Volume: calculated and measured

V2P4S13 (P-1). Calculations give 23.29 Å³/atom with r2SCAN+rVV10. Experiment gives 23.14 Å³/atom (diffraction).

YbPdTl (P-62m). Calculations give 22.35 Å³/atom with DFT-r2SCAN. Measurements give 22.35 Å³/atom (diffraction).

BaCaAlF7 (P2/c). Calculations give 13.47 Å³/atom with DFT-r2SCAN and 13.24 Å³/atom with r2SCAN+rVV10. Experiment gives 13.59 Å³/atom (293 K, diffraction).

KOH·4H2O (P21/c). Calculations give 8.74 Å³/atom with r2SCAN+rVV10. Experiment gives 9.34 Å³/atom (diffraction).

C6H16N2S4W (P-1). Calculations give 10.82 Å³/atom with r2SCAN+rVV10. Experiment gives 11.14 Å³/atom (293 K, diffraction).

gillespite (BaFeSi4O10). Calculations give 13.82 Å³/atom with DFT (LDA), 14.44 Å³/atom with optB86b-vdW, 14.48 Å³/atom with AM05, 14.3 Å³/atom with r2SCANh, 14.46 Å³/atom with PBE0, 14.4 Å³/atom with vdW-DF3-opt2, 14.6 Å³/atom with revTPSS and 14.3 Å³/atom with DFT-PBEsol. In the lab it is 14.19 Å³/atom (diffraction).

C14H10O2N2Br2 (P-1). Calculations give 10.84 Å³/atom with r2SCAN+rVV10. Measurements give 11.59 Å³/atom (297 K, diffraction).

rock-salt ScP (Fm-3m). Calculations give 18.69 Å³/atom with DFT-HSE06, 17.63 Å³/atom with DFT (LDA), 18.57 Å³/atom with r2SCAN+D3(BJ)-ATM, 18.76 Å³/atom with DFT-PBE, 18.1 Å³/atom with DFT-PBEsol, 18.46 Å³/atom with TM, 18.8 Å³/atom with DFT-r2SCAN and 18.71 Å³/atom with optB88-vdW. In the lab it is 18.74 Å³/atom (diffraction).

low clinoenstatite MgSiO3. Calculations give 10.47 Å³/atom with DFT-HSE06, 10.43 Å³/atom with DFT-PBEsol, 10.38 Å³/atom with DFT-r2SCAN, 10.81 Å³/atom with DFT-PBE, 10.2 Å³/atom with r2SCAN0, 10.4 Å³/atom with the RPA on the volume (on r2SCAN's orbitals), 10.79 Å³/atom with SevenNet-l3i5 (machine-learned potential) and 10.28 Å³/atom with r2SCAN+rVV10. Experiment gives 10.41 Å³/atom (diffraction).

melilite-type Gd2Be2GeO7. Calculations give 11.2 Å³/atom with DFT-r2SCAN. In the lab it is 11.29 Å³/atom (diffraction).

CoSn-type RhPb. Calculations give 21.57 Å³/atom with DFT-PBE, 20.61 Å³/atom with DFT-HSE06, 21.59 Å³/atom with optB88-vdW, 20.56 Å³/atom with DFT-PBEsol, 20.66 Å³/atom with PBE0, 20.96 Å³/atom with DFT-r2SCAN, 20.62 Å³/atom with revTPSS and 22.67 Å³/atom with LAK. In the lab it is 20.61 Å³/atom (diffraction).

Sc2(SeO3)2(SeO4) (P21/c). Calculations give 14.42 Å³/atom with r2SCAN+rVV10, 14.65 Å³/atom with r2SCANh and 14.74 Å³/atom with DFT-r2SCAN. Measurements give 14.50 Å³/atom (298 K, diffraction).

C10H8FNO4 (P-1). Calculations give 9.34 Å³/atom with r2SCAN+rVV10. Experiment gives 10.18 Å³/atom (293 K, diffraction).

C12H8O2S (P21). Calculations give 10.39 Å³/atom with r2SCAN+rVV10. In the lab it is 11.09 Å³/atom (123 K, diffraction).

CsCeCdSe3 (Cmcm). Calculations give 32.58 Å³/atom with PBE+D3, 34.86 Å³/atom with DFT-PBE, 34.48 Å³/atom with DFT-HSE06, 30.48 Å³/atom with DFT (LDA), 34.05 Å³/atom with r2SCANh, 34.06 Å³/atom with DFT-r2SCAN, 34.41 Å³/atom with PBE0 and 33.54 Å³/atom with rVV10. In the lab it is 32.91 Å³/atom (153 K, diffraction).

galena (PbS). Calculations give 24.96 Å³/atom with DFT (LDA), 27.08 Å³/atom with DFT-PBE, 25.74 Å³/atom with PET-OMAD-S (machine-learned potential), 26.79 Å³/atom with PET-MAD-S 1.6 (machine-learned potential), 26.65 Å³/atom with DFT-r2SCAN and 25.61 Å³/atom with DFT-PBEsol. In the lab it is 25.91 Å³/atom (150 K, diffraction), 25.86 Å³/atom (120 K, diffraction), 26.15 Å³/atom (diffraction) and 25.98 Å³/atom (200 K, diffraction).